Cu3OZr3 in Fd-3m by r²SCAN -> modulus of rigidity (G) 67 GPa, Young modulus 177 GPa
MnNa2S4Ti in P2/m by r²SCAN -> volume per atom 18.7 A^3/atom
B2RuV2(041) surface in Cmmm by r²SCAN -> work function 4.80 eV
C6N4 in P21/c by r2SCAN+D4 -> modulus of rigidity (G) 5 GPa, Young modulus 13 GPa
Heusler Cu2TiIn in Fm-3m by r²SCAN -> bulk modulus K 135 GPa
ordered Mg0.2Zn0.8Te in P3m1 by r2SCAN+rVV10 -> crystallographic density Dx 5.24 g/cc, E_hull (compound itself excluded from the hull) 17 meV per atom, cohesive energy Ec 2.70 eV atom⁻¹
InScTe3 in Cmc21 by optB86b-vdW -> magnetic moment per atom 0.00 Bohr magnetons per atom
GeNiP in P21/c by PBEsol+DMFT at 600 K with a fixed double counting -> proportion of states on the magnetic ions at the poorer edge of the DMFT band gap, defined as 0 if the gap is absent or set by a broad band 0.00 %
β-AsLiSe2 by HSE -> calculated direct gap Eg^dir 1.24 eV [observed: band gap = 1.11 eV (powder)]
O4SiV2 in Fd-3m by spin-polarised G0W0@HSE06 -> separation between the conduction band edge and the lowest unoccupied d level in G₀W₀ starting from HSE06 0.00 eV
BeGeP2 in I-42d by r2SCAN+rVV10 -> magnetic moment per atom 0.00 Bohr magnetons per atom
GeTa in P213 by r²SCAN -> Allen-Dynes logarithmic average frequency ωln calculated with the r2SCAN functional 15.4 meV, electron–phonon coupling constant times mean square phonon energy in r2SCAN 106 meV²
AsPr4S3 in Pm-3m by r2SCAN+rVV10 -> volume per atom 25.2 A^3/atom
CaO5V2 in Pmmn by r²SCAN -> maximum on-site magnetic moment 0.70 μB, saturation magnetization 0.00 T, energy change from FM to the most stable non-FM ordering -19 meV per magnetic atom
MnO5V2 in Cmcm by r2SCAN+U -> bulk modulus K 106 GPa
Mg4HgS5 in I4/m by r²SCAN -> volume per atom 18.5 A^3/atom
ErAlO3 in Pnma by HSE -> formation energy per atom -3.50 eV atom⁻¹
PbTh2N2 in I4/mmm by r²SCAN -> calculated band-gap energy 0.00 eV
Al3CNNa4O13Si3 in Ccc2 by r²SCAN -> magnetic moment per atom 0.00 Bohr magnetons per atom
FeB-type HfSi in Pnma by r²SCAN -> bulk modulus K 159 GPa
β-O2Se by r2SCAN+rVV10 -> formation energy per atom -0.75 eV atom⁻¹ [observed: O2Se (P42/mbc): formation enthalpy = -230 kJ/mol (298 K)]
CsCu4S3 in P4/mmm, (101) surface by r²SCAN -> E_surf 0.28 J/m^2
ordered K0.2Na0.8Cl in R-3m by HSE -> calculated band-gap energy 6.54 eV
B6Hf2Zr(0001) surface in P6/mmm by r²SCAN -> E_surf 3.99 J/m^2
Ge6Mg5Pr4 in Cmc21 by r²SCAN -> formation energy per atom -0.72 eV atom⁻¹
Hg3S2F2 in I213 by derived from G0W0@HSE06 -> Eg(G0W0) − Eg(HSE06) 0.66 eV
Cd5Te4Se in I-4 by G0W0 with spin-orbit coupling -> calculated band-gap energy 1.49 eV [observed: Cd5Te4Se (alloy, F-43m): band gap = 1.43 eV (photoluminescence)]
AgGaMgTe3(100) surface in Cm by r²SCAN (remark: may be polar) -> E_surf 0.36 J/m^2
CdCu2S2SnTe2 in C2 by HSE -> calculated band-gap energy 0.89 eV
CsCl-type RhZn by r²SCAN -> modulus of rigidity (G) 84 GPa, Young modulus 221 GPa
CuPt2Sn in I4/mmm by r²SCAN -> modulus of rigidity (G) 57 GPa, Young modulus 156 GPa
Pd3S8 in R-3 by r²SCAN -> crystallographic density Dx 4.74 g/cc, E_hull (compound itself excluded from the hull) 57 meV per atom, cohesive energy Ec 3.49 eV atom⁻¹, DOS at EF 0.39 per eV per atom